Simulation summary

crystal; space group; experiment; theory; result
pyrite-type magnesium dioxide; -; MgO2 (Pa-3): optical gap 4.41 eV (nanostructure, UV-Vis absorption); r2SCAN; calculated E_g 4.6 eV
Nb5Ni; Cmmm; Nb5Ni (Fd-3m): volume 16.44 Å³/atom (diffraction); MACE-MPA-0 (machine-learned potential); cell volume per atom 17 Å3/atom